Experiment gives SiC (zincblende, F-43m) at ambient pressure an electron mass of 0.31 m_e. We ran DFT-PBE on 3C-carborundum (under 5 GPa) and found that its electron band mass is 0.29 mₑ.
In experiments on CdTe (F-43m), the volume is 34.01 Å³/atom (diffraction). We ran PBE+D3(BJ) on wurtzite cadmium(II) telluride and found that its average volume per atom is 34.3 Å3/atom.
When calcium carbodiimide (CaCN$_{2}$) (space group R$\bar{3}$m) is calculated with DFT-PBE, the calculated bandgap is 3.58 eV.
We ran PET-OMat-S (machine-learned potential) on D019 ZrNi$_{3}$ and found that its E$_{form}$ is -0.47 eV per atom.
We ran DFT (LDA) on tantalum diarsenide (TaAs$_{2}$) (space group I4/mmm) and found that its density of states within about 0.2 eV of the Fermi energy is 0.441 states/eV per atom and its Fermi velocity averaged over the Fermi surface is 9.046 10⁵ m/s.
When ordered Sn$_{0.25}$Si$_{0.75}$ (space group P$\bar{4}$m2) is calculated with DFT-HSE06, the calculated smallest valence-to-conduction band gap at the same k-point is 1.028 eV.
We ran PET-MAD-S 1.6 (machine-learned potential) on ScAlP2 (space group P-4m2) and found that its E$_{form}$ is -0.89 eV per atom.
When VNbCP (space group R3m) is calculated with MACE-MPA-0 (machine-learned potential), the lowest optical phonon frequency at Γ (imaginary shown as negative) is 153.3 cm-1.
When B2 ZrRu (space group Pm-3m) (+3% biaxial strain in the (001) plane) is calculated with DFT-PBEsol, the phonon contribution to the basal-plane electrical resistivity at 300 K is 8.557 μΩ cm, the phonon-limited resistivity along the c axis at 300 K is 7.813 μΩ cm, the electron-phonon coupling constant λ is 0.202 and the mean free path l$_{e}$ of conduction electrons at 300 K is 26.41 nm.
When PtMg (P213) is measured, the formation enthalpy is -157 kJ/mol (give or take 0.022, at 298 K, by solution calorimetry). When PtMg (space group P2$_{1}$3) is calculated with DFT-PBEsol, the E$_{form}$ is -0.67 eV per atom.
We ran DFT-PBEsol on TaNb$_{2}$ (space group Fd$\bar{3}$m) and found that its theoretical density is 11.22 g/cm^3, its mean nearest-neighbour distance is 2.832 Å, its unit-cell parameter a is 7.573 Å and its ⟨d$_{NN}$⟩ (Nb site, 6-fold coordination) is 2.678 Å.
When MoRu$_{3}$ (space group P$\bar{6}$m2) is calculated with DFT-r2SCAN, the (ρλ)_ab is 5.237 10⁻¹⁶ Ω m² and the ρλ figure of merit for c-axis transport is 6.434 10⁻¹⁶ Ω m².